First-principles data

Within HSE06+D3, a freestanding sheet of Si2Te2I (P-1, no. 2) (4-layer slab) is found to have an ionization potential of 5.31 eV.

Within MACE-MPA-0 (machine-learned potential), a neutral scandium antisite on the yttrium site (ScY) in PdScY (P31m, no. 157) (27-atom host supercell, chemical potentials taken from the elemental phases) is found to have a formation energy of 0.17 eV.

Within DFT-r2SCAN, Cu substituting for Fe in Sr2FeNiO6 (Fm-3m) (1 in 4) is found to have a density of states within about 0.4 eV of the Fermi level of 0.553 states/eV per atom and a largest spin moment on one atom of 2.889 μB.

ReW3S4Se4 (Pmm2, no. 25) was studied in r2SCAN+rVV10, where its density of states within about 0.4 eV of the Fermi level equals 0.186 states/eV per atom, its spin polarisation near the Fermi level equals 11.71 % and its largest spin moment on one atom equals 0.366 μB.

A freestanding sheet of BiHfTe (R-3m, no. 166) (1 ML) was studied in mBEEF (remark: doubtful: it includes the strain energy of another functional's geometry), where its formation energy equals -0.40 eV/atom.

Within DFT-r2SCAN, a neutral O interstitial in Zr4TaNb3N8 (Amm2) (32-atom cell) is found to have a largest shift of a host atom of 0.330 Å.

Within PET-OMat-S (machine-learned potential), CoAl2Si2 (C2/m) is found to have a shear modulus (Hill average) of 49.51 GPa, a Young's modulus (Hill average) of 130.5 GPa, a Poisson's ratio (Hill average) of 0.317, a longitudinal speed of sound in a polycrystal of 6.854 km/s, a transverse speed of sound in a polycrystal of 3.545 km/s and an elastic Debye temperature of 487.3 K.

An yttrium-for-magnesium substitution (YMg) in MgB4 (Pnma, no. 62) (1 out of 8) was studied in optB86b-vdW (remark: doubtful: it includes the strain energy of another functional's geometry), where its substitution energy equals -0.73 eV.

Within rSCAN, a neutral tin antisite on the bismuth site (SnBi) in BiSnIn2Au2 (R3m, no. 160) (supercell of 24 atoms) is found to have a density of states within about 0.4 eV of the Fermi level of 0.369 states/eV per atom.

Within r2SCAN+SOC, Re substituting for Ta in TaMoN (P4/nmm) (1 in 8) is found to have a density of states within about 0.4 eV of the Fermi level of 0.319 states/eV per atom.

The (11-20) surface of BaRhCu2 (R3m) (4.3 Å film) was studied in DFT-PBEsol, where its surface energy equals 1.12 J/m2.

GaAuCa2 (Fm-3m, no. 225) was studied in DFT-PBEsol (remark: without LO-TO splitting), where its highest zone-center phonon equals 202 cm-1.

Within DFT-HSE06, W3La2O12 (C2/c, no. 15) is found to have a lattice constant a of 7.936 Å, a lattice constant b of 11.90 Å, a lattice constant c of 11.72 Å and a β of the conventional cell of 109.5 °. Experiment gives W3La2O12 (C2/c) a = 7.873, b = 11.841, c = 11.654 Å (on the paper's own axes).

A germanium-for-antimony substitution (GeSb) in Co3La3Sb (P6_3/m, no. 176) (1 out of 4) was studied in DFT-r2SCAN, where its mean distance from the doped site to its 9 nearest neighbours equals 3.395 Å and its change in volume per atom equals -0.787 %.

Neutral interstitial niobium (Nb_i) in NbTa7C4 (P3m1, no. 156) (48-atom host supercell, chemical potentials taken from the elemental phases) was studied in DFT-HSE06 (remark: doubtful: it includes the strain energy of another functional's geometry), where its formation energy equals 8.25 eV.

A (10-10)-oriented surface of Ni4Zr3Si2 (P-62m, no. 189) (21.8 Å thick) was studied in r2SCAN+rVV10, where its work function equals 3.87 eV.